First-principles data

Task: estimate the SevenNet-0 (machine-learned potential) result for Mg5InSi in P4/mmm.
Answer: ΔHf -0.02 eV/atom

As measured, Rb3CO3F (R-3c) has a volume of 18.92 Å³/atom (diffraction).
Q: What does SG4 give for Rb3CO3F in P63/m?
A: The volume is 19.1 A^3/atom.

Q: What does MACE-MPA-0 (machine-learned potential) give for ZrCo2P2 in I4/mmm?
A: The softest optical mode frequency at q = 0 (negative if unstable) is 112.2 1/cm.

Task: estimate the PBEsol result for ordered Mg0.5Zn0.5Te in I-42d.
Answer: ⟨ε∞⟩ 7.098, directionally averaged long-wavelength refractive index 2.664 and refractive index difference ne − no 0.016